Computed values

According to LDA, zinc-blende GaAs [F-43m] has a volume of 22.3 Å³/atom. In the lab, it shows a volume of 22.59 Å³/atom (diffraction).
According to PET-OMAD-S (machine-learned potential), trigonal Al$_2$GaNP$_2$ [P3m1] has a volume of 17.1 Å³/atom.
At the SevenNet-0 (machine-learned potential) level, rhombohedral ordered Sn$_{0.375}$Si$_{0.625}$ [R3] shows a volume of 23.4 Å³/atom.
According to r²SCAN, tetragonal Nb$_2$Cr$_2$CN [P4mm] has a volume of 11.3 Å³/atom.
At the PBEsol level, orthorhombic In$_4$GaPAs$_4$ [Imm2] shows a volume of 26.5 Å³/atom.
According to PET-OMat-S (machine-learned potential), monoclinic Ge$_5$Sn$_2$C$_5$ [Pm] has a volume of 16.1 Å³/atom.
According to r²SCAN, tetragonal Ti$_2$Fe$_4$SnC [P4/mmm] has a volume of 11.6 Å³/atom.
According to PBE, Hf2Zr2N3 [R3m] has a volume of 13.6 Å³/atom.
According to rev-vdW-DF2, Al8Te2Se3S3 [Cm] has a volume of 25.4 Å³/atom.
At the SevenNet-l3i5 (machine-learned potential) level, O'3-NaNiO$_2$ [C2/m] shows a volume of 10.2 Å³/atom. Experimentally, NaNiO2 (C2/m) has a volume of 9.98 Å³/atom (diffraction).
According to PBE, cubic Li$_4$Zn$_4$AsP$_3$ [P$\bar{4}$3m] has a volume of 16.3 Å³/atom.
At the PBE+D3 level, tetragonal NaZnP [P4/nmm] shows a volume of 18.3 Å³/atom.
According to PBEsol, trigonal NbMo$_2$ [P$\bar{3}$m1] has a volume of 16.0 Å³/atom.
At the SevenNet-l3i5 (machine-learned potential) level, trigonal BaSrMnSnO$_6$ [P3m1] shows a volume of 15.4 Å³/atom.
According to AM05, cubic Zn$_4$SO$_3$ [Pm$\bar{3}$m] has a volume of 11.3 Å³/atom.
According to PBE, tetragonal SiGe$_2$N$_4$ [I$\bar{4}$2d] has a volume of 11.0 Å³/atom.